Zr3Ti3Ge2Si [P-62m] by DFT (LDA) => density of states within about 0.4 eV of the Fermi energy 0.770 states/eV per atom
Mo2CuRh [I4/mmm] by DFT-HSE06 => formation enthalpy 0.15 eV per atom
La3Zn2Ga [Cmmm] by DFT-HSE06 => density of states within about 0.2 eV of the Fermi energy 0.860 states/eV per atom
KNa2Au3Sb2 [R-3m] by revPBE0 => volume 27.9 Å^3/atom
ordered Sr1.75Ca0.25As [R3m] by DFT-r2SCAN => lowest optical phonon frequency at Γ (imaginary shown as negative) 51.21 cm^-1
2H delafossite YCuO2, -0.8% uniaxial strain along [0001] by r2SCAN+D3(BJ)-ATM (remark: without LO-TO splitting) => highest-frequency Γ mode without LO–TO splitting 749 cm^-1
CrGe4 [Im-3m] by DFT-r2SCAN => lowest optical phonon frequency at Γ (imaginary shown as negative) -63.65 cm^-1
InAlAsSb [Pmm2], +2.4% uniaxial strain along [010] by BEEF-vdW => volume 30.4 Å^3/atom
La2PbSnO6 [R-3] by DFT-PBEsol => extraordinary minus ordinary refractive index -0.193
CuCd2GaS4 [I-4] by PET-OMAD-S (machine-learned potential) => formation enthalpy -0.62 eV per atom
RbKLiTiOF5 [Imm2] by DFT-r2SCAN (remark: doubtful) => electron effective mass 9.02 m₀
SnHg3S4 [P-43m] by DFT-HSE06 => volume 27.8 Å^3/atom
MoAl [Pmma] by DFT-HSE06 => lowest optical phonon frequency at Γ (imaginary shown as negative) -38.39 cm^-1
wurtzite BeO [P63mc], -1% biaxial strain in the (10-10) plane by DFT-PBEsol => ΔE vs. the undeformed cell 2.316 meV per atom, mean biaxial stress (tension positive) -5.066 GPa
Bi3InSe3Te3 [R3m] by PET-MAD-S 1.6+D3(BJ) (machine-learned potential) => polycrystalline shear modulus in the Voigt-Reuss-Hill approximation 7.94 GPa, VRH-averaged elastic modulus E 22.13 GPa, second-order elastic constant C11 57.38 GPa, second-order elastic constant C12 40.50 GPa, second-order elastic constant C13 22.54 GPa, second-order elastic constant C33 40.58 GPa
β-Co2As2O7 by SevenNet-0 (machine-learned potential) => volume 12.4 Å^3/atom [measured: Co2As2O7 (P-1): volume = 11.81 Å³/atom (295 K, diffraction)]
Ir2Ni [P-3m1] by HISS => volume 13.4 Å^3/atom
ordered Hg0.5Zn0.5Te [R3m] by DFT-PBEsol => lowest optical phonon frequency at Γ (imaginary shown as negative) 18.95 cm^-1
ordered CdS0.5Se0.5 [I41/amd] by TM => formation enthalpy -0.56 eV per atom
B2PSb [R3m], +2% uniaxial strain along [11-20] by SevenNet-l3i5+D3(BJ) (machine-learned potential) => volume 14.4 Å^3/atom
WTiC2 [P-6] by DFT-PBEsol (remark: without LO-TO splitting) => highest-frequency Γ mode without LO–TO splitting 846 cm^-1
B3N2P [Imm2], -0.5% biaxial strain in the (100) plane by DFT-PBEsol (remark: without LO-TO splitting) => highest-frequency Γ mode without LO–TO splitting 1007 cm^-1
Ag2CdGeSeTe3 [Cm], -1% uniaxial strain along [100] by MACE-MPA-0 (machine-learned potential) (remark: without LO-TO splitting) => highest-frequency Γ mode without LO–TO splitting 202 cm^-1
Ti3InB [Pm-3m] by PET-OMat-S (machine-learned potential) => polycrystalline shear modulus in the Voigt-Reuss-Hill approximation 90.21 GPa, VRH-averaged elastic modulus E 218.0 GPa, second-order elastic constant C11 278.7 GPa, second-order elastic constant C12 47.63 GPa, second-order elastic constant C44 76.41 GPa, Poisson's ratio (Voigt–Reuss–Hill average) 0.208
GaAl2As3 [Imm2] by PET-OMat-S (machine-learned potential) => volume 23.6 Å^3/atom
Y3Sc2InN6 [P4/mmm] by optB88-vdW => calculated direct gap Eg,dir 0.330 eV
Ca2Pb3Bi2O2 [P-4m2] by vdW-DF-cx (remark: without LO-TO splitting) => highest-frequency Γ mode without LO–TO splitting 310 cm^-1
CaZrP2O8 [P-3m1] by DFT (LDA) => calculated energy band gap 3.56 eV
GaAl4P4Bi [R3m] by DFT-PBEsol => density of states within about 0.2 eV of the Fermi energy 0.105 states/eV per atom, polycrystalline shear modulus in the Voigt-Reuss-Hill approximation 32.08 GPa, VRH-averaged elastic modulus E 83.86 GPa, second-order elastic constant C11 119.9 GPa, second-order elastic constant C12 47.67 GPa, second-order elastic constant C13 44.62 GPa
NaIrTe2 [P63/mmc], -0.75% biaxial strain in the (0001) plane by PBE0 => calculated direct gap Eg,dir 2.050 eV, ΔE vs. the undeformed cell 1.340 meV per atom, mean biaxial stress (tension positive) -1.099 GPa
Na2Be2SbAs [P-6m2], 1 + 1 superlattice by DFT (LDA) (remark: doubtful) => static dielectric constant ε0 14.2
La2YSc [Pmmm] by DFT-r2SCAN => volume 32.9 Å^3/atom